Calculated properties

- BeMg3TeS3 [Amm2]: PBEsol formation energy per atom -1.13 eV per atom
- Ga6N2P3As [P3m1], +4.5% shear strain between [1-100] and [0001]: MN15 computed band gap 1.32 eV
- OsFeNi4 [Pmmm]: r²SCAN computed band gap 0.00 eV
- RuCo5Cu2 [Immm]: r²SCAN lattice parameter along the a axis 5.047 Å, lattice parameter b 5.110 Å, lattice parameter c 7.211 Å, mass per unit volume 9.336 g/cm^3, average distance from each atom to its closest neighbor 2.524 Å, shortest Ru–neighbor distance in the first coordination shell 2.524 Å
- RuP [Pnma], at 4 GPa: r²SCAN density of states within about 0.2 eV of the Fermi energy 0.512 states/eV per atom
- BiN2F5 [Immm]: PBEsol0 computed band gap 5.15 eV
- Sr2AsCl [R-3m]: r²SCAN B_0 31 GPa
- cubic BaZrO3 [Pm-3m], started as P4/mbm: B3LYP computed band gap 5.11 eV; vs measured: band gap 5.0 eV (perovskite, powder, optical spectroscopy)
- In3Ga3P5As [P3m1]: PBEsol (remark: without LO-TO splitting) highest-frequency Γ mode without LO–TO splitting 369 1/cm
- HfSn2PtS8 [P3m1]: r²SCAN photon energy at which the absorption coefficient reaches 10 μm⁻¹ 2.030 eV, reflectance at 589 nm 34.25 %, 589 nm refractive index 3.716, extinction coefficient at 589 nm 0.606, 193 nm refractive index 2.408, extinction coefficient at 193 nm 1.698
- Ni2B [I4/mcm], +0.5% uniaxial strain along [001]: AM05 volume per atom 8.5 Å³/atom; vs measured: unstrained Ni2B (I4/mcm): volume 8.82 Å³/atom (diffraction)
- MoCu2Co [Cmcm]: PBEsol formation energy per atom 0.22 eV per atom
- Mn2Ir2Co2GaSi [P-4m2], +1.5% biaxial strain in the (001) plane: r²SCAN density of states within about 0.2 eV of the Fermi energy 0.340 states/eV per atom, spin polarization P close to the Fermi level 69.82 %, maximum spin magnetic moment on a single atom 3.482 μB
- PtPdHgIn [Pmmm]: r²SCAN volume per atom 17.6 Å³/atom
- Cs2PtBi2 [Cmcm]: PBEsol (remark: without LO-TO splitting) highest-frequency Γ mode without LO–TO splitting 174 1/cm
- Mo4CrW5Co2 [C2/m]: r²SCAN volume per atom 14.9 Å³/atom
- Ge2Si3C2 [R3m], at 4.5 GPa: N12 density of states within about 0.4 eV of the Fermi energy 0.147 states/eV per atom
- CaTa2Sb2O11 [Cm]: SevenNet-0 (machine-learned potential) (remark: without LO-TO splitting) highest-frequency Γ mode without LO–TO splitting 952 1/cm
- Zr2CdN [Cmcm]: HSE06 computed band gap 0.00 eV
- V3Mn4Si [R-3m], +2% uniaxial strain along [1-100]: r²SCAN (remark: doubtful) total magnetic moment per atom 0.13 μB per atom
- Ga3AlN3P [Imm2], Cm order with 42% unlike pairs: MACE-MPA-0+D3(BJ) (machine-learned potential) volume per atom 13.1 Å³/atom
- C4H11NO2 [P2_1/c], at 1.5 GPa: r2SCAN+D3(BJ) volume per atom 6.9 Å³/atom; vs measured: C4H11NO2 (P21/c) at ambient pressure: volume 7.95 Å³/atom (200 K, diffraction)
- Sc4Bi3Se [Cmmm], at 1.5 GPa: r²SCAN lattice parameter along the a axis 8.286 Å, lattice parameter b 11.69 Å, lattice parameter c 4.127 Å, mass per unit volume 7.360 g/cm^3, average distance from each atom to its closest neighbor 2.887 Å, shortest Sc–neighbor distance in the first coordination shell 2.847 Å
- TiRuO3 [R3c]: EV93 computed smallest valence-to-conduction band gap at the same k-point 0.550 eV
- Cr4AgHgSe8 [F-43m], spins parallel: HSE06 total magnetic moment per atom 0.82 μB per atom
- BaZn2Si [Pmmn]: BEEF-vdW volume per atom 23.2 Å³/atom
- Cu2InGaO4 [R-3m]: SevenNet-l3i5 (machine-learned potential) volume per atom 12.8 Å³/atom
- Ga2AlSbSe3 [Cm]: PBEsol formation energy per atom -0.46 eV per atom
- Cu3PO4 [P-3m1]: r2SCAN+D3(BJ) CBM effective mass 0.82 m₀
- Fe3Se4 [Fd-3m]: optB86b-vdW (remark: not the ground state; doubtful: the result may owe much to the strain of another method's geometry) total magnetic moment per atom 0.93 μB per atom; vs measured: Fe3Se4 (C2/m): saturation moment per atom 0.09857 μB (experimental value quoted from Adachi 1961)
- In3Ga4Sb3As4 [R3m]: PET-OMat-S (machine-learned potential) Voigt–Reuss–Hill shear modulus 24.66 GPa, Young's modulus (Voigt–Reuss–Hill average) 62.78 GPa, elastic constant C11 82.76 GPa, elastic constant C12 28.41 GPa, elastic constant C13 24.80 GPa, elastic constant C33 94.09 GPa
- V2CrRuN4 [P3m1], -3.6% uniaxial strain along [1-100], other dimensions held: r²SCAN average distance from each atom to its closest neighbor 2.007 Å, shortest N–neighbor distance in the first coordination shell 1.967 Å, distance from nitrogen to the furthest atom in its first coordination sphere 2.155 Å